DFT results

At the PET-OMat-S (machine-learned potential) level, GaTaC₂ (P6₃mc, No. 186) shows an E_form of 0.25 eV atom⁻¹.
At the GGA-PBE level, Co₃Te₄ (Fd3̄m, No. 227) ((001) plane strained biaxially by +3%, remaining dimensions unchanged) shows a density of states within about 0.4 eV of the Fermi energy of 0.756 states/eV per atom, a spin polarization near EF of -21.99 %, a largest on-site spin moment of 0.792 Bohr magnetons and a mean in-plane normal stress in the tension-positive convention of 4.748 GPa.
According to GGA-PBEsol, NaCl (same cell size and shape as AgCl) has a bulk elastic modulus of 38 GPa. In experiments on unstrained NaCl (halite, Fm-3m), the bulk modulus is 23.8 GPa (static compression).
According to GW (G0W0@PBE), InGa₃N₄ (P3m1, No. 156) (-0.5% (0001) biaxial strain) has a theoretical direct band gap of 1.228 eV. In experiments on InGa3N4 (alloy, P63mc), the band gap is 2.55 eV (film, 105 nm, 295 K, optical transmission).
According to HSE, In₄Ga₂Sb₃As₃ (P4̄m2, No. 115) has a theoretical E_gap of 0.00 eV.
At the GGA-PBEsol level, RuNi₂Si₆ (P3̄m1, No. 164) shows a density of states within about 0.2 eV of the Fermi energy of 0.258 states/eV per atom.
At the PET-OMAD-S (machine-learned potential) level, ScGaO3 (R3c) (on the lattice of InGaO3) shows a shear modulus (VRH average) of 65.65 GPa, a Hill-averaged Young's modulus of 170.9 GPa, a second-order elastic constant C11 of 270.4 GPa, a second-order elastic constant C12 of 128.8 GPa, a second-order elastic constant C13 of 84.73 GPa and a second-order elastic constant C33 of 190.0 GPa.
According to GGA-PBE, BaCaHf2O6 (Fm-3m) has an electron band mass of 0.49 m0.
At the DFT-LDA level, BaSrW2O8 (I-4) shows a second-order elastic constant C33 of 99.92 GPa, a second-order elastic constant C44 of 31.97 GPa, a ν (Hill average) of 0.328, a polycrystalline longitudinal sound velocity of 4.210 km/s, an aggregate shear-wave velocity VS of 2.129 km/s and a θD from elastic constants of 289.0 K.
At the PBE+D3 level, InGaS₂ (P6₃mc, No. 186) shows a lowest zone-center optical phonon frequency (negative if imaginary) of -57.95 1/cm.
According to GGA-PBE, GaAl₅PAs₅ (P3m1, No. 156) ((0001) plane strained biaxially by -2.25%, remaining dimensions unchanged) has a density of states within about 0.4 eV of the Fermi energy of 0.269 states/eV per atom, an E_strain of 11.93 meV atom⁻¹ and a mean in-plane normal stress in the tension-positive convention of -4.736 GPa.
At the MACE-MPA-0 (machine-learned potential) level, Pt₂PdNiSi₄ (Pm, No. 6) shows a lowest zone-center optical phonon frequency (negative if imaginary) of 56.28 1/cm.
At the SevenNet-l3i5 (machine-learned potential) level, MnSnO3 (R3c) (-2% biaxial strain in the (0001) plane) shows an E_strain of 8.403 meV atom⁻¹ and a mean in-plane normal stress in the tension-positive convention of -5.486 GPa.
At the PET-OMAD-S (machine-learned potential) level, K2PtCl4 (P4/mmm) shows a lowest zone-center optical phonon frequency (negative if imaginary) of 82.33 1/cm.
According to GGA-PBEsol, AgGaOS (Pmm2) (-3.6% biaxial strain in the (010) plane) has an atomic volume of 16.3 Å³ per atom.
According to HSE06@PBE, SnSi₅Ge₆ (Cm, No. 8) (+2.4% axial strain in the [100] direction) has a theoretical E_gap of 0.69 eV.